Computed values

BeTe2Zn [P-4m2, No. 115] was studied in DFT-r2SCAN, where its V/N equals 25.6 Å^3/atom.
Ca4P5Rh5 [Cmcm, No. 63] was studied in r2SCAN+rVV10, where its V/N equals 17.6 Å^3/atom.
F6LiNa2Ti [P21/c, No. 14] was studied in r2SCAN+U, where its V/N equals 11.4 Å^3/atom.
Within r2SCAN+U+rVV10, Ca2Cu(PO4)2 [P-1] is found to have a V/N of 12.7 Å^3/atom.
Au2GeMnS4 [I-4, No. 82] was studied in DFT-r2SCAN, where its V/N equals 21.6 Å^3/atom.
Within DFT-r2SCAN, Ba2Ir3O8 [R-3m, No. 166] is found to have a V/N of 15.3 Å^3/atom.
Experiment gives O12Sc6W (R-3) a volume of 11.64 Å³/atom (diffraction). O12Sc6W [R-3, No. 148] was studied in DFT-HSE06, where its V/N equals 11.3 Å^3/atom.
In experiments on B2CuO6Sr2 (P21/c), the volume is 12.26 Å³/atom (diffraction). alpha-B2CuO6Sr2 was studied in r2SCAN+U, where its V/N equals 12.3 Å^3/atom.
Within r2SCANh, AgAs2In3Te2 [P-4m2, No. 115] is found to have a V/N of 30.9 Å^3/atom.
Ge4NiRh [P4/mmm, No. 123] was studied in DFT-r2SCAN, where its V/N equals 16.1 Å^3/atom.
Mg3MnTe4 [P-3m1, No. 164] was studied in r2SCAN+rVV10, where its V/N equals 25.7 Å^3/atom.
CdO4Ru [P2/c, No. 13] was studied in DFT-r2SCAN, where its V/N equals 12.3 Å^3/atom.
ordered ZnSnSb0.5P1.5 [C2, No. 5] was studied in r2SCAN+rVV10, where its V/N equals 24.3 Å^3/atom.
BaCo2GdO5 [P4/mmm, No. 123] was studied in DFT-r2SCAN, where its V/N equals 12.7 Å^3/atom.
In experiments on Mg2V2O7 (P-1), the volume is 12.13 Å³/atom (diffraction). triclinic magnesium pyrovanadate was studied in DFT-r2SCAN, where its V/N equals 12.1 Å^3/atom.
CaTa4VO12 [P1] was studied in r2SCAN+U, where its V/N equals 12.7 Å^3/atom.
Within r2SCAN+rVV10, Ge2Sc5Te2 [Cmce, No. 64] is found to have a V/N of 21.7 Å^3/atom.
Within HSEsol, defect chalcopyrite zinc gallium telluride is found to have a V/N of 29.6 Å^3/atom.
Experiment gives BaGe3O9Sn (P-6c2) a volume of 15.04 Å³/atom (diffraction). BaGe3O9Sn [P-6c2, No. 188] was studied in DFT-r2SCAN, where its V/N equals 15.3 Å^3/atom.
As measured, CaO3Tc (Pnma) has a volume of 11.53 Å³/atom (4 K, diffraction). perovskite CaO3Tc was studied in DFT-r2SCAN, where its V/N equals 11.6 Å^3/atom.
GaSb3SnZn [C2221, No. 20] was studied in r2SCAN+rVV10, where its V/N equals 30.2 Å^3/atom.
Experimentally, DyLiO2 (P21/c) has a volume of 13.18 Å³/atom (diffraction). DyLiO2 [Pnma, No. 62] was studied in r2SCAN0, where its V/N equals 12.2 Å^3/atom.
AsCuHTb [P4/nmm, No. 129] was studied in DFT-r2SCAN, where its V/N equals 14.7 Å^3/atom.
Within r2SCAN+rVV10, LaC [I4/mmm] is found to have a V/N of 20.2 Å^3/atom.
Ge2Te3 [P-31m, No. 162] was studied in vdW-DF-cx, where its V/N equals 28.6 Å^3/atom.
CuIn3P2S2 [Fmm2, No. 42] was studied in DFT-r2SCAN, where its V/N equals 23.6 Å^3/atom.
Within DFT-r2SCAN, BaMn3O6 [C2/m, No. 12] is found to have a V/N of 11.5 Å^3/atom.
As measured, NbPSe (Immm) has a volume of 17.15 Å³/atom (diffraction). NbPSe [Immm, No. 71] was studied in DFT-r2SCAN, where its V/N equals 17.6 Å^3/atom.
Ge4LaY2 [Immm, No. 71] was studied in DFT-r2SCAN, where its V/N equals 23.2 Å^3/atom.
Within DFT-r2SCAN, Sc2V3O8 [C2/m] is found to have a V/N of 11.4 Å^3/atom.
Within r2SCAN+rVV10, In3PTe3 [R3m, No. 160] is found to have a V/N of 32.8 Å^3/atom.
Ca7O2Sn3 [Cmmm, No. 65] was studied in DFT-HSE06, where its V/N equals 23.7 Å^3/atom.